As2CoO6 (space group P-31m) was studied in r²SCAN+U, where its atomic volume equals 9.9 Å³/atom.

BaMnGaF7 (space group C2/c) was studied in DFT-r2SCAN, where its atomic volume equals 13.3 Å³/atom. In the lab, it shows a volume of 13.45 Å³/atom (293 K, diffraction).

RbS2Sb (space group P-1) was studied in r²SCAN+rVV10, where its atomic volume equals 29.3 Å³/atom. In the lab, RbS2Sb (P1) shows a volume of 29.52 Å³/atom (diffraction).

Within DFT-r2SCAN, Ca7CoF48Nb8 (space group P-1) is found to have an atomic volume of 17.2 Å³/atom.

Within DFT-r2SCAN, ordered Hf0.75Zr0.25N (space group R-3m) is found to have an atomic volume of 11.7 Å³/atom.

Hg3SiO2F6 (space group P-3m1) was studied in HSE06+D3, where its atomic volume equals 15.6 Å³/atom.

barium tritelluride (space group P-421m) was studied in DFT-r2SCAN, where its atomic volume equals 36.2 Å³/atom.

Within DFT-r2SCAN, O4SbTa (space group Pnna) is found to have an atomic volume of 13.7 Å³/atom. Experiment gives it a volume of 13.37 Å³/atom (diffraction).

potassium hexafluorohafnate (space group Fm-3m) was studied in DFT-r2SCAN, where its atomic volume equals 17.1 Å³/atom.

Within DFT-r2SCAN, Mn10Pb3Si3 (space group Cm) is found to have an atomic volume of 17.2 Å³/atom.

AlNb8O32Y7 (space group P1) was studied in r²SCANh, where its atomic volume equals 12.1 Å³/atom.

Within DFT-HSE06, CuAlTeS (space group Cc) is found to have an atomic volume of 22.8 Å³/atom.

Within DFT-r2SCAN, ordered InAs0.25P0.75 (space group P-43m) is found to have an atomic volume of 26.4 Å³/atom.

Ge7MoTe16 (space group I-4) was studied in r²SCAN+rVV10, where its atomic volume equals 33.3 Å³/atom.

TbMnO4 (space group I41/amd) was studied in r²SCAN+U, where its atomic volume equals 13.2 Å³/atom.

Within DFT-r2SCAN, potassium auride (space group Pm-3m) is found to have an atomic volume of 30.2 Å³/atom.

Within r²SCAN+rVV10, ordered MgTe0.75Se0.25 (space group P-4m2) is found to have an atomic volume of 31.4 Å³/atom.

Within DFT-r2SCAN, Cu2Al2Te3Se (space group C2) is found to have an atomic volume of 25.9 Å³/atom.

Within DFT-r2SCAN, Au5Cr (space group Cmmm) is found to have an atomic volume of 17.2 Å³/atom.

GeTh (space group Pnma) was studied in DFT-r2SCAN, where its atomic volume equals 25.9 Å³/atom. In the lab, GeTh (Fm-3m) shows a volume of 27.63 Å³/atom (diffraction).

Within DFT-r2SCAN, Sn2Te3 (space group Pnma) is found to have an atomic volume of 34.2 Å³/atom.

Within r²SCAN+rVV10, rutile ZnF2 (space group P42/mnm) (no spin) is found to have an atomic volume of 11.4 Å³/atom. As measured, ZnF2 (P42/mnm) has a volume of 11.56 Å³/atom (diffraction).

Within r²SCAN+rVV10, Ag2Cd2SnSe5 (space group C2/m) is found to have an atomic volume of 22.2 Å³/atom.

Within DFT-r2SCAN, Ag2ZnSiS4 (space group Pc) is found to have an atomic volume of 20.8 Å³/atom.

Nb16V15SbO80 (space group Cm) was studied in DFT-r2SCAN, where its atomic volume equals 16.5 Å³/atom.

Within DFT-r2SCAN, BaIn4 (space group I4/mmm) is found to have an atomic volume of 30.3 Å³/atom.

Pb31Se32Sr (space group Pm-3m) (ISPIN = 1) was studied in r²SCAN+rVV10, where its atomic volume equals 29.0 Å³/atom.

holmium(III) selenide (space group Fddd) was studied in r²SCAN+rVV10, where its atomic volume equals 27.8 Å³/atom.

Hf3N4Na (space group P63/mmc) was studied in DFT-r2SCAN, where its atomic volume equals 12.4 Å³/atom.

CrW (space group Cmmm) was studied in DFT-r2SCAN, where its atomic volume equals 14.3 Å³/atom.

lead formate (space group P212121) was studied in r²SCAN+rVV10, where its atomic volume equals 11.4 Å³/atom. As measured, Pb(HCO2)2 (P212121) has a volume of 11.78 Å³/atom (297 K, diffraction).

CdHg2S2Se (space group Imm2) was studied in r²SCAN+rVV10, where its atomic volume equals 26.5 Å³/atom.